Simulation summary

Q: What does r2SCAN+D3 give for pyrochlore Y2Ti2O7 (Fd-3m)?
A: The lattice parameter a is 10.067 angstrom.
When it is measured, a = 10.09 Å (pyrochlore, X-ray diffraction).

Q: What does r2SCAN+D4 give for GdFe3(BO3)4 (R32)?
A: The lattice parameter a is 9.556 angstrom and the unit cell dimension c is 7.556 angstrom.
In the lab, GdFe3(BO3)4 (R32) shows a = 9.52, c = 7.544 Å (trigonal huntite type, single crystal, 293 K, hexagonal setting, single-crystal X-ray diffraction).

Q: What does r2SCAN+D3 give for YNiC2 (Amm2)?
A: The lattice parameter a is 3.587 angstrom, the unit cell dimension b is 4.473 angstrom and the unit cell dimension c is 5.962 angstrom.
When it is measured, a = 3.573, b = 4.508, c = 6.035 Å (orthorhombic CeNiC2-type, Amm2 setting, powder XRD, on the paper's own axes).

Task: estimate the r2SCAN result for KInSe2 (C2/c).
Answer: lattice parameter a 11.541 angstrom, unit cell dimension b 11.543 angstrom, unit cell dimension c 15.666 angstrom and lattice parameter β 99.50 °

Q: What does PBEsol give for chalcopyrite cadmium tin arsenide (I-42d)?
A: The lattice parameter a is 6.107 angstrom and the unit cell dimension c is 11.996 angstrom.
When it is measured, a = 6.093 Å.

Q: What does HSEsol give for calcium gallate (Pna2_1)?
A: The lattice parameter a is 10.253 angstrom, the unit cell dimension b is 7.675 angstrom and the unit cell dimension c is 9.072 angstrom.
In experiments on it, a = 10.189, b = 7.725, c = 9.032 Å (diffraction, on the paper's own axes).

Task: estimate the r2SCAN+D3 result for RhSb3 (Im-3).
Answer: lattice parameter a 9.262 angstrom
In the lab, it shows a = 9.229 Å (skutterudite, 298 K).

Q: What does r2SCAN+rVV10 give for KH3Se2O6 (Pbcn)?
A: The lattice parameter a is 15.927 angstrom, the unit cell dimension b is 6.075 angstrom and the unit cell dimension c is 6.246 angstrom.

Q: What does PBEsol give for copper(I) thiocyanate (Pbca)?
A: The lattice parameter a is 6.519 angstrom, the unit cell dimension b is 10.922 angstrom and the unit cell dimension c is 7.092 angstrom.
In experiments on it, a = 6.662, b = 10.994, c = 7.224 Å (diffraction, on the paper's own axes).

Q: What does PBEsol give for spinel MnFe2O4 (Fd-3m)?
A: The lattice parameter a is 8.313 angstrom.
When it is measured, a = 8.499 Å (jacobsite, spinel, 298 K, X-ray diffraction).

Q: What does AM05 give for ilmenite-type magnesium metasilicate?
A: The lattice parameter a is 4.751 angstrom and the unit cell dimension c is 13.623 angstrom.
Experiment gives it a = 4.728, c = 13.558 Å (single crystal, single-crystal X-ray diffraction).

Q: What does r2SCAN give for Hg3AsS4Cl (P6_3mc)?
A: The lattice parameter a is 7.508 angstrom.
When it is measured, a = 7.451, c = 9.003 Å (hexagonal).

Q: What does B3LYP give for covellite copper monosulfide?
A: The lattice parameter a is 3.869 angstrom and the unit cell dimension c is 16.821 angstrom.
Experimentally, it has a = 3.792, c = 16.34 Å (covellite).

Task: estimate the PBE result for Ba6Al4B14O33 (P-1).
Answer: lattice parameter a 7.101 angstrom, unit cell dimension b 14.089 angstrom, unit cell dimension c 14.858 angstrom, α 86.83 °, lattice parameter β 89.02 ° and lattice angle γ 84.01 °

Task: estimate the AM05 result for Ti3GeC2 (P63/mmc).
Answer: lattice parameter a 3.059 angstrom and unit cell dimension c 17.700 angstrom
Experiment gives it a = 3.08, c = 17.76 Å (MAX phase).

Q: What does PBE+D3 give for SnGa4S7 (Pc) (remark: D3 may have made this false)?
A: The lattice parameter a is 7.280 angstrom, the unit cell dimension b is 6.350 angstrom, the unit cell dimension c is 12.426 angstrom and the lattice parameter β is 106.18 °.
Experimentally, SnGa4S7 (Pc) has a = 7.269, b = 6.361, c = 12.408 Å (293 K, X-ray diffraction, on the paper's own axes).

Q: What does MS2 give for ferberite (FeWO4) (P2/c)?
A: The lattice parameter a is 4.428 angstrom, the unit cell dimension b is 5.591 angstrom, the unit cell dimension c is 4.869 angstrom and the lattice parameter β is 88.90 °.
Experiment gives it a = 4.742, b = 5.716, c = 4.971 Å (single crystal, 300 K, single-crystal XRD, on the paper's own axes).

Q: What does LDA give for Dy2Ba3P4S16 (Pbcn)?
A: The lattice parameter a is 18.621 angstrom, the unit cell dimension b is 10.042 angstrom and the unit cell dimension c is 12.338 angstrom.
When Dy2Ba3P4S16 (Pbcn) is measured, a = 19.112, b = 10.265, c = 12.602 Å (293 K, diffraction, on the paper's own axes).

Task: estimate the optB88-vdW result for Na3AlF6 (P21/c).
Answer: lattice parameter a 5.397 angstrom, unit cell dimension b 5.624 angstrom, unit cell dimension c 9.434 angstrom and lattice parameter β 124.56 °
Experiment gives it a = 5.414 Å (monoclinic alpha phase, 295 K, P21/n setting, diffraction, on the paper's own axes).

Q: What does rVV10 give for vacancy-ordered double perovskite cesium tellurium bromide?
A: The lattice parameter a is 10.911 angstrom.
In experiments on it, a = 10.916 Å (single crystal, 293 K, single-crystal X-ray diffraction).

Q: What does optB86b-vdW give for Heusler InHfPd2?
A: The lattice parameter a is 6.540 angstrom.
Measurements on it find a = 6.534 Å (polycrystal, powder X-ray diffraction).

Task: estimate the RPBE result for olivine lithium magnesium phosphate.
Answer: lattice parameter a 10.391 angstrom, unit cell dimension b 6.055 angstrom and unit cell dimension c 4.795 angstrom
In experiments on it, a = 10.147, b = 5.909, c = 4.692 Å (diffraction, on the paper's own axes).

Task: estimate the PBE result for Sn2Rh (I4/mcm).
Answer: lattice parameter a 6.494 angstrom and unit cell dimension c 5.763 angstrom
As measured, Sn2Rh (I4/mcm) has a = 6.398, c = 5.643 Å (CuAl2 type, quenched from above 500 C).

Task: estimate the B3LYP result for UB4 (P4/mbm).
Answer: lattice parameter a 7.162 angstrom and unit cell dimension c 4.054 angstrom
When it is measured, a = 7.075, c = 3.979 Å (UB4 type, X-ray diffraction).